Simulation summary

[TASK] Al11FeLa in No. 2, neutral Al monovacancy (V_Al) (next to 8 Al and 1 Fe), periodic cell with 26 atoms: mean density of states in a window of roughly ±0.4 eV centred on EF = 0.393 states/eV per atom
[MS1] (11-20) BiMg2N surface in No. 166, slab thickness = 9.9 Å (remark: doubtful: it includes the strain energy of another functional's geometry): surface formation energy = 1.1 J m⁻²
[PBEsol+DMFT] PtCo14Ir in No. 123: maximum long-time d-shell magnetic moment in the paramagnetic phase = 0.810 μ_B, largest instantaneous d-shell magnetic moment = 1.627 μ_B
[HISS] dolerophanite (Cu2SO5), Bi-for-Cu substitution (Bi_Cu) (4-fold site), 25% Bi doping: theoretical energy of the lowest unoccupied state relative to the highest occupied state = 2.475 eV, net spin magnetisation per cell = 2 μ_B, maximum site-projected spin moment = 0.786 μ_B
[DFT-PBEsol] Ir2RuWO8 in No. 35, neutral O monovacancy (V_O) (site 2 of 4), periodic cell with 24 atoms: mean density of states in a window of roughly ±0.4 eV centred on EF = 0.478 states/eV per atom
[r²SCAN+SOC] (10-10) GaHf2N surface in No. 194, slab thickness = 13.8 Å (remark: doubtful: it includes the strain energy of another functional's geometry): surface formation energy = 2.5 J m⁻²
[DFT-r2SCAN] AgTi2 in No. 139, Au-for-Ti substitution (Au_Ti), 1/18 substitution: a = 2.895 Å, c = 12.20 Å, average distance from the dopant site to its 12 nearest neighbors = 2.884 Å, relative change in volume per atom = -0.249 %
[DFT-PBEsol] SnAl7Ag8 in No. 8, distant dopant pair: mean density of states in a window of roughly ±0.4 eV centred on EF = 0.292 states/eV per atom
[DFT-HSE06] Al7Au in No. 225, In-for-Al substitution (In_Al) (next to 12 Al), 1/56 substitution: energy of substitution = 0.9 eV
[DFT-r2SCAN] Mo2C in No. 60: a = 4.729 Å, unit-cell edge length b = 6.060 Å, c = 5.214 Å [observed: a = 4.737, b = 6.032, c = 5.202 Å (powder XRD, on the paper's own axes)]
[DFT-r2SCAN] (110) Pt4CoFe3 surface in No. 123, slab thickness = 3.8 Å: mean density of states in a window of roughly ±0.2 eV centred on EF = 0.728 states/eV per atom, spin polarisation of the electronic states near the Fermi level = -69.01 %, maximum site-projected spin moment = 3.511 μ_B
[r²SCAN+rVV10] InPd4PtGe in No. 123: mean density of states in a window of roughly ±0.4 eV centred on EF = 0.436 states/eV per atom
[DFT-r2SCAN] Sn4NbS6Se4 in No. 156, Bi-for-Se substitution (Bi_Se) (site 3 of 4), 1/12 substitution (remark: doubtful: the cells may differ in a second way, such as a distortion that only some of them made, so their differences needn't come from the stated change): mean density of states in a window of roughly ±0.4 eV centred on EF = 0.174 states/eV per atom
[DFT-r2SCAN] Ir4Cr, (110)-oriented film, approximately 8 Å thick, {210} in cubic notation, with gold replacing the outermost iridium (remark: doubtful): electron work function = 5.0 eV
[r²SCAN+D3(BJ)-ATM+SOC] Bi3Ga3Zr10 in No. 189, neutral Ga antisite on the Zr site (Ga_Zr) (next to 3 Bi, 2 Ga and 10 Zr), 32-atom supercell, elemental reference states (remark: doubtful: it includes the strain energy of another functional's geometry): formation energy E_f = 0.7 eV
[DFT (LDA)] chalcopyrite CuBS2, Ge-for-Cu substitution (Ge_Cu), 1/8 substitution (remark: doubtful): net spin magnetisation per cell = 0.000 μ_B, maximum site-projected spin moment = 0.000 μ_B